Calculated properties

With LDA, we obtain for YNaGe2S4 (space group P2/m) a formation energy of -1.09 eV/atom.

With TASK, we obtain for Pt2 Si4 Zr3 (space group #12) (biaxially strained by +1.5% in the (010) plane, cell otherwise fixed) a reflectance at 589 nm of 52.57 %, a refractive index at 589 nm of 3.449, an extinction coefficient at 589 nm of 3.048, a refractive index at 193 nm of 1.987 and an extinction coefficient at 193 nm of 2.165.

Calculations on Zr3SiAs (space group Cmcm) with PET-OMat-S (machine-learned potential) (remark: without LO-TO splitting) yield a highest zone-center phonon frequency of 339 cm-1.

With r2SCAN, we obtain for Sb4N6Se (space group Pnnm) a lattice constant b of 8.616 Å, a lattice constant c of 8.123 Å, a density of 4.633 g/cm³, a mean distance to the nearest neighbour of 2.006 Å, a shortest distance from Se to its first shell of neighbours of 2.537 Å and a longest distance from Se to its first shell of neighbours of 2.537 Å.

Calculations on Al1 As6 Ga3 In2 (space group #21) with PBEsol yield a computed smallest direct gap of 0.238 eV.

With r2SCAN+rVV10, we obtain for C (space group R-3m) (-0.5% uniaxial strain along [0001]) a volume of 8.9 Å³/atom. As measured, unstrained C (Fd-3m) has a volume of 5.67 Å³/atom (303 K, diffraction).

With PBEsol, we obtain for SrCaNI (space group P-6m2) (remark: without LO-TO splitting) a highest zone-center phonon frequency of 437 cm-1.

With r2SCAN+rVV10, we obtain for Mn1 Pd3 Ti4 (space group #123) a computed band gap of 0.00 eV.

Calculations on Pb4 S6 Se1 Sn3 (space group #8) with PET-OMAD-S (machine-learned potential) yield a formation energy of -0.51 eV/atom.

With PBEsol+SOC, we obtain for Cu1 Fe5 Se8 (space group #216) (remark: doubtful) a density of states within about 0.4 eV of the Fermi level of 0.727 states/eV per atom, a largest spin moment on one atom of 1.029 μB and a largest orbital moment on one atom, in size of 0.042 μB.

With r2SCAN, we obtain for rock-salt TaC (under biaxial strain of -0.8% in the (001) plane) a volume of 11.0 Å³/atom. As measured, unstrained TaC (Fm-3m) has a volume of 11.04 Å³/atom (diffraction).

Calculations on Ca3 Pb1 Se4 (space group #123) with PBEsol (remark: without LO-TO splitting) yield a highest zone-center phonon frequency of 202 cm-1.

Calculations on RuVO3 (space group R-3) with PBEsol yield a formation energy of -1.61 eV/atom.

With r2SCAN, we obtain for Ag1 Al1 F6 (space group #148) (-3% [0001] uniaxial strain, lateral dimensions fixed) an energy relative to the unstrained cell of 4.825 meV/atom and a uniaxial stress, positive in tension of -3.329 GPa.

Calculations on B1 Li1 Se2 (space group #122) with DD-r2SCANH yield a computed smallest direct gap of 3.296 eV and a median energy of the optical transitions of 7.333 eV.

Calculations on Ga1 O2 Ta1 (space group #166) with MACE-MPA-0 (machine-learned potential) yield a volume of 14.0 Å³/atom.

With PBEsol, we obtain for Ca2 Mo1 O6 Sc1 (space group #12) (remark: doubtful) a net magnetic moment of 0.02 μB/atom.

Calculations on AlB2-type MnB$_{2}$ ([1$\bar{1}$00], [0001] shear strain component = +3.38%) with SCAN yield a density of states within about 0.4 eV of the Fermi level of 0.147 states/eV per atom and a largest spin moment on one atom of 3.050 μB. In the lab, unstrained MnB2 (P6/mmm) shows an ordered moment of 2.6 μB (for Mn, 77 K).

With SevenNet-0 (machine-learned potential), we obtain for Fe7Cr6 (space group R-3m) (-1% biaxial strain in the (0001) plane) a volume of 11.2 Å³/atom.

With HSE06, we obtain for Ga1 Pu3 (space group #99) a net magnetic moment of 0.00 μB/atom.

Calculations on Ca2 O7 Ta2 (space group #227) (under biaxial strain of -2% in the (001) plane) with PET-OMAD-S (machine-learned potential) yield an energy relative to the unstrained cell of 9.552 meV/atom and a mean in-plane stress, positive in tension of -6.120 GPa.

Calculations on WNb2S2Se2Te2 (space group P3m1) with rVV10 yield a formation energy of -0.59 eV/atom.

With WC, we obtain for C3 Pb7 Si2 (space group #156) a density of states within about 0.4 eV of the Fermi level of 0.400 states/eV per atom.

With AM05+U, we obtain for half-Heusler LuNiSb a longitudinal speed of sound in a polycrystal of 4.346 km/s, a transverse speed of sound in a polycrystal of 2.523 km/s and an elastic Debye temperature of 311.2 K. When it is measured, the longitudinal speed of sound is 4.5 km/s (polycrystal, 295 K, ultrasonic pulse measurement) and the transverse speed of sound is 2.585 km/s (polycrystal, 295 K, ultrasonic pulse measurement).